Simulation summary

Ti2HfCN2 (P3m1); r²SCAN; volume: 10.5 Å³ per atom
rocksalt scandium nitride; r²SCAN; volume: 11.4 Å³ per atom; vs experimental value: volume = 11.39 Å³/atom (diffraction)
defect chalcopyrite CdGa2S4 (I-4); SCAN; hole mass (harmonic mean over directions): 0.515 m_e; vs experimental value: hole mass = 0.59 m_e (single crystal, 10 K, analysis of measured exciton spectra)
Pb2MgS2Se (P-3m1, no. 164); PET-OMAD-S (machine-learned potential); elastic constant C44: 44.20 GPa; Poisson's ratio (Hill average): 0.277; longitudinal speed of sound in a polycrystal: 3.789 km/s; transverse speed of sound in a polycrystal: 2.104 km/s; elastic Debye temperature: 243.0 K
AgCuSn3 (P3m1, no. 156); GGA-PBEsol; density of states within about 0.2 eV of the Fermi level: 0.408 states/eV per atom; Drude plasma energy (mean over directions): 7.997 eV; Drude plasma energy (in the basal plane): 7.662 eV; Drude plasma energy (along c): 8.629 eV; resistivity times mean free path, ρλ (mean over directions): 9.070 10⁻¹⁶ Ω m²; resistivity times mean free path, ρλ (in the basal plane): 9.753 10⁻¹⁶ Ω m²
In2PAs (P3m1); GGA-PBEsol; volume: 26.8 Å³ per atom
HfVNb2N4 (P-6m2, no. 187); PET-MAD-S 1.6 (machine-learned potential); shear modulus (Hill average): 178.8 GPa; Young's modulus (Hill average): 436.3 GPa; elastic constant C11: 514.4 GPa; elastic constant C12: 163.4 GPa; elastic constant C13: 97.66 GPa; elastic constant C33: 594.4 GPa
SrGaGeH (P3m1, no. 156); GGA-PBEsol; elastic constant C13: 22.71 GPa; elastic constant C33: 65.37 GPa; elastic constant C44: 42.46 GPa; Poisson's ratio (Hill average): 0.179; longitudinal speed of sound in a polycrystal: 4.595 km/s; transverse speed of sound in a polycrystal: 2.873 km/s
Be4TeSe3 (P-43m); PBE+D3 (remark: doubtful: it includes the strain energy of another functional's geometry); energy of mixing from BeTe and BeSe in the F-43m structure: 26.14 meV/atom
InAl3N4 (P3m1, no. 156); GGA-PBEsol; density: 4.487 g/cm³; mean distance to the nearest neighbour: 1.914 Å; lattice constant a: 3.207 Å; lattice constant c: 10.46 Å; mean distance from the In site to its 4 nearest neighbours: 2.096 Å
rocksalt indium nitride; DFT-LDA; volume: 12.1 Å³ per atom; vs experimental value: InN (P63mc): volume = 15.39 Å³/atom (diffraction)
TaW7 (Im-3m, no. 229); r²SCAN; volume: 16.1 Å³ per atom